First-principles data

1. tetragonal silver copper iodide (AgCu2I4) (P-42m), neutral vacant iodine site (Va_I), relative to the pure elements, supercell of 28 atoms: DFT (PBEsol) formation enthalpy 1.30 eV
2. monoclinic lutetium scandium carbide (Lu3ScC3) (Cc): HSE06 hybrid DFT electron effective mass m* 0.25 m₀
3. monoclinic ordered InAs0.6Sb0.4 (C2/m), (100) surface plane, 9.3 Å thick film: MACE-MPA-0 (machine-learned potential) surface energy per unit area 0.34 J/m^2
4. tetragonal intermetallic TiIr8 (I4/mmm): PET-OMat-S (machine-learned potential) C44 223.6 GPa, Poisson's ratio ν_H in the Hill approximation 0.257, polycrystalline longitudinal sound velocity 5.199 km s⁻¹, polycrystalline transverse sound velocity 2.975 km s⁻¹, Debye temperature from elastic constants 402.7 K
5. monoclinic lithium titanium oxide (Li2TiO3) (C2/c), (010) surface plane, 8.6 Å thick film: DFT (PBEsol) conduction band minimum below the vacuum level 4.31 eV
6. zinc-blende BeSe (F-43m), Pt substituting for Be, 1 in 27: DFT (PBEsol) (remark: doubtful) energy of substitution 3.28 eV
7. trigonal titanium molybdenum vanadium sulfide (TiMo2VS8) (P3m1), substitutional phosphorus on the sulfur site (P_S) (site 2 of 8), on 1 of 24 sublattice sites: PBEsol+DMFT largest lasting magnetic moment of any d shell in the paramagnetic regime 0.529 Bohr magnetons, largest instantaneous d-electron local moment 1.832 Bohr magnetons
8. trigonal intermetallic RuRh2 (P-3m1), (11-20) surface plane, 4.0 Å thick film: MS-PBEl work function φ 4.18 eV
9. rhombohedral intermetallic Au2Ni3Sn2 (R-3m): r2SCAN meta-GGA ΔH_f -0.05 eV per atom
10. monoclinic Ga3AlBAs5 (Cm), (010) surface plane, 5.8 Å thick film: sX-LDA conduction band minimum below the vacuum level 5.09 eV
11. tetragonal titanium ruthenium silicide (TiRu5Si4) (P4/mmm): DFT-LDA (remark: doubtful: it includes the strain energy of another functional's geometry) ΔH_f -0.72 eV per atom
12. hexagonal YSeF (P63/mmc), substitutional arsenic on the selenium site (As_Se), on 1 of 8 sublattice sites: LAK (remark: doubtful: the moment doesn't fit the electron count, so bands are partly filled on this k-mesh) total magnetization of the cell 0.852 Bohr magnetons, maximum local spin moment 0.277 Bohr magnetons
13. cubic intermetallic Y2IrNi (Fm-3m), neutral vacant yttrium site (Va_Y), relative to the pure elements, supercell of 32 atoms: PET-OMat-S (machine-learned potential) formation enthalpy 3.10 eV
14. cubic intermetallic PtNiAl2 (Fm-3m), (110) surface plane, 10.5 Å thick film: HSE06 hybrid DFT DOS near E_F (about ±0.2 eV) 0.338 states/eV per atom
15. monoclinic WMo4S4Se6 (Cm): r2SCAN+D3(BJ) cell volume per atom 19.5 Å³ per atom
16. tetragonal cobalt gallium germanide (CoGaGe) (P4/nmm), (100) surface plane, 9.8 Å thick film: BEEF-vdW DOS near E_F (about ±0.2 eV) 0.515 states/eV per atom, maximum local spin moment 0.000 Bohr magnetons
17. tetragonal magnesium nickel nitride (MgNiN) (P42/mmc), substitutional tin on the magnesium site (Sn_Mg), on 1 of 8 sublattice sites: r2SCAN meta-GGA (remark: doubtful: it includes the strain energy of another functional's geometry) energy of substitution 2.90 eV
18. Ta3Mo3C5N (P2): HSE06 hybrid DFT cell volume per atom 10.6 Å³ per atom
19. ThPd2Ge2, (100) film, about 8 Å thick: DFT (PBEsol) DOS near E_F (about ±0.2 eV) 0.756 states/eV per atom
20. layered LiMoO2 (R-3m): DFT (PBEsol) DOS near E_F (about ±0.4 eV) 0.253 states/eV per atom
21. Ba5Bi2O2 (P4/mmm), neutral H interstitial, 36-atom cell, from the pure elements: vdW-DF2 (remark: doubtful: it includes the strain energy of another functional's geometry) formation enthalpy 1.03 eV
22. monoclinic barium silver iodide (BaAgI3) (C2/m), neutral vacant barium site (Va_Ba), relative to the pure elements, supercell of 30 atoms: WC (remark: doubtful: it includes the strain energy of another functional's geometry) formation enthalpy 6.90 eV
23. wurtzite ZnS: DFT (PBEsol) hole effective mass (harmonic mean over directions) 0.438 m₀ [expt.: hole mass = 0.49 m_e (in the basal plane, top)]
24. intermetallic TiW2Mn, slab model of the (110) surface, ~9 Å thick, outermost Ti replaced by Nb: DFT (PBEsol) net magnetization 0.17 μB/atom
25. Sc8Ru2Al (Cm), Zr substituting for Sc (5-fold site), 1 in 24: HSE06 hybrid DFT energy of substitution 0.57 eV
26. tetragonal HgZnSeTe (P-4m2), substitutional indium on the zinc site (In_Zn) (next to 4 Te), on 1 of 8 sublattice sites: MACE-MPA-0 (machine-learned potential) energy of substitution 0.59 eV
27. tetragonal lanthanum nickel ruthenium germanide (LaNiRuGe2) (I-4m2), (100) surface plane, 8.1 Å thick film: HISS (remark: doubtful: it includes the strain energy of another functional's geometry) surface energy per unit area 1.55 J/m^2
28. orthorhombic intermetallic CoPd2 (Immm), (001) surface plane, 4.0 Å thick film: BLYP DOS near E_F (about ±0.2 eV) 1.619 states/eV per atom, spin polarisation near the Fermi level -79.01 %, maximum local spin moment 2.020 Bohr magnetons
29. orthorhombic Zr3SiO (Cmcm): r2SCAN+rVV10 DOS near E_F (about ±0.4 eV) 0.382 states/eV per atom
30. Ni2InGa2, (10-10) film, about 11 Å thick (on the ordered crystal's own axes): MVS work function φ 4.82 eV
31. monoclinic titanium tantalum carbide (Ti3TaC) (C2/m), substitutional fluorine on the carbon site (F_C), on 1 of 6 sublattice sites: r2SCAN meta-GGA unit-cell edge length a 9.823 Å, length of lattice vector b 4.329 Å, c 7.704 Å, average bond length at the dopant site (6 nearest neighbors) 2.239 Å, ΔV_atom/V_atom -0.627 %
32. Be4B (P4/nmm): HSEsol DOS near E_F (about ±0.4 eV) 0.075 states/eV per atom